{"formula": "Sn2Ge2SeSTe2", "sg": "Pm", "case": "at 2 GPa", "xc": "PET-OMat-S (machine-learned potential)", "volume per atom [A^3/atom]": 26.3}
{"formula": "trigonal InAl5As3P3", "sg": "P3m1", "case": "uniaxially strained by -0.75% along [11-20]", "xc": "GFN1-xTB (tight binding)", "volume per atom [A^3/atom]": 22.3}
{"formula": "monoclinic K2Au2ZrTe4", "sg": "P2", "case": "ordered C222 structure with 50% unlike-atom pairs", "xc": "r2SCAN meta-GGA", "volume per atom [A^3/atom]": 32.7}
{"formula": "orthorhombic ScAl4N5", "sg": "Immm", "case": "(001) biaxial strain, ε = -1.2%", "xc": "MACE-MPA-0 (machine-learned potential)", "volume per atom [A^3/atom]": 9.0}
{"formula": "orthorhombic Co2PtNiSi4", "sg": "Amm2", "xc": "PET-OMat-S (machine-learned potential)", "volume per atom [A^3/atom]": 12.3}
{"formula": "tetragonal Mg2CdHgTe4", "sg": "I-4", "case": "(001) biaxial strain, ε = +1.5%", "xc": "PET-OMat-S (machine-learned potential)", "volume per atom [A^3/atom]": 35.8}
{"formula": "monoclinic AlNF", "sg": "C2/m", "xc": "rVV10", "remark": "doubtful", "volume per atom [A^3/atom]": 21.7}
{"formula": "triclinic SrSbVO5", "sg": "P-1", "xc": "HSE06 hybrid DFT", "volume per atom [A^3/atom]": 16.2}
{"formula": "Ta3V2CN4", "sg": "P3m1", "xc": "HSE06 hybrid DFT", "volume per atom [A^3/atom]": 9.9}
{"formula": "hexagonal Au2Mg", "sg": "P63/mmc", "xc": "EAM (force field)", "volume per atom [A^3/atom]": 18.4}
{"formula": "rhombohedral Ni2Fe2Co3", "sg": "R3m", "xc": "DFT (PBEsol)", "volume per atom [A^3/atom]": 10.6}
{"formula": "TiWO5", "sg": "Cm", "xc": "r2SCAN meta-GGA", "volume per atom [A^3/atom]": 13.2}
{"formula": "tetragonal HfCo4Al5", "sg": "P4/mmm", "xc": "DFT (PBEsol)", "volume per atom [A^3/atom]": 12.6}
{"formula": "orthorhombic BeSiN2", "xc": "DFT (PBEsol)", "volume per atom [A^3/atom]": 8.4, "expt.": "volume 8.36 Å³/atom (diffraction)"}
{"formula": "tetragonal AgHg2GaTe4", "sg": "I-42m", "xc": "PET-OMat-S (machine-learned potential)", "volume per atom [A^3/atom]": 34.3}
{"formula": "antifluorite Mg2Ge", "sg": "Fm-3m", "case": "(111) biaxial strain, ε = -1%", "xc": "optB88-vdW", "volume per atom [A^3/atom]": 21.7}